AgAlCl4 (C2/m) by HSE06@PBE => computed band gap 4.52 eV
Ru, thin (0001)-oriented layer, about 11 Å thick, with Mo for the outermost Ru by BLYP => computed band gap 0.00 eV
O2Ti (P42/nmc, no. 137) by GW (G0W0@PBEsol) => computed band gap 3.93 eV; vs observed: O2Ti (anatase, I41/amd): band gap 3.2 eV (bulk)
Se (P3121, no. 152) by HSE => computed band gap 1.12 eV; vs observed: band gap 1.8 eV (0 K)
Cd2Te3Zn (Cmc21, no. 36), (110) face, 4.4 Å film by RPBE => computed band gap 2.75 eV
O4TaTi (Pmn21, no. 31) by GGA-PBE => computed band gap 0.00 eV
Ge2SSe (P21/m, no. 11), free-standing 2D crystal, 2 layers by DFT-LDA => computed band gap 1.08 eV; vs observed: bulk Ge2SSe (alloy, Pnma): band gap 1.38 eV (polarised absorption and photoreflectance)
CaCdF4 (Pmmn, no. 59), (100) face, 5.8 Å film by GGA-PBE => computed band gap 3.60 eV
α-OPb by PBE0@PBE => computed band gap 2.70 eV; vs observed: band gap 1.92 eV (α-OPb litharge, tetragonal)
InS2Ta (P-6m2, no. 187), (11-20) face, 8.2 Å film by GGA-PBEsol => computed band gap 0.00 eV
O9SnSr3Zr2 (Cmmm, no. 65) by B3LYP => computed band gap 5.82 eV
ZrO2 (Pnma), (001) surface, 14.5 Å film by r²SCAN => computed band gap 4.38 eV; vs observed: bulk ZrO2 (phase not stated): band gap 5.8 eV